Calculated properties

AM05 gives C3TaV2 (P-6m2, hexagonal) a density of states within about 0.4 eV of the Fermi level of 0.811 states/eV per atom, a spin polarisation near the Fermi level of 1.61 % and a largest spin moment on one atom of 0.488 μB.

TM predicts that BiCoK3MgO6 (C2, monoclinic) (remark: doubtful: it includes the strain energy of another functional's geometry) has a formation energy of -1.5 eV/atom.

sX-LDA gives 4H-tin disulfide (P63mc, hexagonal) a theoretical band gap of 1.7 eV. In experiments on it, the band gap is 2.22 eV (4-layer polytype, optical absorption).

DFT-PBEsol predicts that Br2CaCl4SbTl (C2, monoclinic) (uniaxial strain ε = -3% along [001]) has a lowest optical phonon at the zone centre (negative if imaginary) of 20.18 cm⁻¹, a mean electronic relative permittivity of 3.936 and a long-wavelength refractive index (mean over directions) of 1.984.